Computed values

Calculations on a nanosheet of Pt1 Re1 Se2 Te2 with r2SCAN (remark: doubtful) yield a work function of 4.32 eV.

With PBEsol, we obtain for Nb4 Pt3 Rh1 (Pmmm, No. 47) a volume of 15.7 Å³ per atom.

Calculations on Cs₂IrF₆ (caesium hexafluoroiridate(IV)) (P-3m1, No. 164) with PBEsol+SOC (remark: doubtful) yield a net magnetic moment of 0.03 μB per atom.

With r2SCAN, we obtain for spinel CoFe2O4 (Fd-3m) (at 6 GPa) a volume of 10.4 Å³ per atom.

Calculations on Sc1 Se4 Tl2 Y1 (P2/m, No. 10) with PBEsol yield a formation energy of -1.30 eV per atom.

With PBEsol+DMFT, we obtain for Co3Al2 (P4/mmm) a largest lasting moment of a d shell in the paramagnet of 1.500 μB, a largest instantaneous moment of a d shell of 1.833 μB and a mass enhancement of the quasiparticles of 2.766.

Calculations on Ca3 Mg1 (Cmcm, No. 63) (uniaxial strain ∥ [001]: +1.5%, transverse dimensions constant) with PBEsol yield a density of states within about 0.2 eV of the Fermi level of 1.290 states/eV per atom.

With SevenNet-0 (machine-learned potential), we obtain for Ti2TaNbCo12 (P4/mmm) (remark: without LO-TO splitting) a highest zone-center phonon frequency of 244 cm⁻¹.

With SevenNet-0 (machine-learned potential), we obtain for Co2 Mo4 Ni1 Pt1 (Pmm2, No. 25) a volume of 13.8 Å³ per atom.

With PET-OMAD-S (machine-learned potential), we obtain for C1 Ga1 Re2 (C2/m, No. 12) an elastic Debye temperature of 334.3 K.

With PBEsol+DMFT, we obtain for Li1 Pt1 V1 Zn1 (F-43m, No. 216) a largest lasting moment of a d shell in the paramagnet of 0.200 μB, a largest instantaneous moment of a d shell of 2.101 μB and a mass enhancement of the quasiparticles of 1.307.

Calculations on C₁₄H₁₆N₂Se₆ (P-1, No. 2) (pressurized to 4 GPa) with TM yield a mean electron effective mass of 1.53 electron masses.

Calculations on Ca6 Mg2 N1 (Fm-3m, No. 225) with HSE06 yield a formation energy of -0.29 eV per atom.

Calculations on Ba1 Ga2 Pb1 Zn1 (Imm2, No. 44) with PET-OMAD-S (machine-learned potential) yield a volume of 24.4 Å³ per atom.

With GW (G0W0 from HSE06), we obtain for C₁₈H₁₀Cl₂O₂S₂ (P-1, No. 2) (pressurized to 4.5 GPa) a theoretical band gap of 2.78 eV. In the lab, C18H10Cl2O2S2 (P-1) at ambient pressure shows an optical gap of 2.08 eV (295 K, optical spectroscopy).

With r2SCANh, we obtain for anti-La2O3-type trimagnesium dinitride a theoretical band gap of 2.98 eV. When Mg3N2 (anti-bixbyite, Ia-3) is measured, the band gap is 2.8 eV.

With PET-OMat-S (machine-learned potential), we obtain for Au1 Mn4 Tb1 (F-43m, No. 216) (remark: not the ground state) a shear modulus (Hill average) of 13.44 GPa, a Young's modulus (Hill average) of 38.45 GPa, an elastic constant C11 of 147.6 GPa, an elastic constant C12 of 64.24 GPa, an elastic constant C44 of 4.75 GPa and a Poisson's ratio (Hill average) of 0.430.

With PBEsol+DMFT, we obtain for ZrRh2Ga (Fm-3m) a largest lasting moment of a d shell in the paramagnet of 0.103 μB, a largest instantaneous moment of a d shell of 1.209 μB and a mass enhancement of the quasiparticles of 1.109.

With HSE06, we obtain for Sc6SnGeSe4 (C2/m) a density of states within about 0.4 eV of the Fermi level of 0.340 states/eV per atom.

With HSE06, we obtain for wurtzite zinc monoselenide (+3% [11-20] uniaxial strain) a mean transverse strain of -0.873 %.

With HSE06, we obtain for Al1 Na1 Se4 Si1 (I-4, No. 82) a formation energy of -0.90 eV per atom.

Calculations on RbKSrCr2O8 (R3m) with r2SCAN yield a theoretical band gap of 3.18 eV.

With r2SCAN, we obtain for Ag3 Cu1 S2 (I4₁/a, No. 88) (-0.8% (001) biaxial strain) a median energy of the optical transitions of 4.092 eV, an energy relative to the unstrained cell of 0.308 meV/atom and a mean in-plane stress, positive in tension of -0.237 GPa.

With RPA@r2SCAN, we obtain for Hf4 Ir3 Mo1 (I4/mmm, No. 139) (remark: doubtful: it includes the strain energy of another functional's geometry) a formation energy of -0.83 eV per atom.

With N12, we obtain for Zr4RhFe (I422) a density of states within about 0.2 eV of the Fermi level of 1.233 states/eV per atom.

With PBEsol, we obtain for Rh3 Y2 Zr2 (R-3m, No. 166) (-0.5% (0001) biaxial strain) a density of states within about 0.2 eV of the Fermi level of 0.699 states/eV per atom, an energy relative to the unstrained cell of 0.492 meV/atom and a mean in-plane stress, positive in tension of -0.616 GPa.

With rVV10, we obtain for Nb1 Se1 Ta1 (P4mm, No. 99) a theoretical band gap of 0.00 eV.

With r2SCAN, we obtain for GdO2 (C2/m) a volume of 13.5 Å³ per atom.

Calculations on Co4 Eu1 P3 (P4/mmm, No. 123) (-1% (001) biaxial strain) with PBEsol yield a volume of 13.1 Å³ per atom.

With MACE-MPA-0 (machine-learned potential), we obtain for Fe5 Nb4 Sc1 (P4/mmm, No. 123) an elastic constant C44 of 61.32 GPa, a Poisson's ratio (Hill average) of 0.322, a longitudinal speed of sound in a polycrystal of 5.536 km/s, a transverse speed of sound in a polycrystal of 2.838 km/s and an elastic Debye temperature of 386.9 K.

Calculations on VRe3Te8 (R-3m) with rev-vdW-DF2 yield a density of states within about 0.4 eV of the Fermi level of 0.749 states/eV per atom.

With PBEsol, we obtain for Co1 Nb1 Si1 (F-43m, No. 216) (at the lattice parameters of MoCoSi) a mean distance to the nearest neighbour of 2.377 Å and a mean distance from the Nb site to its 4 nearest neighbours of 2.377 Å.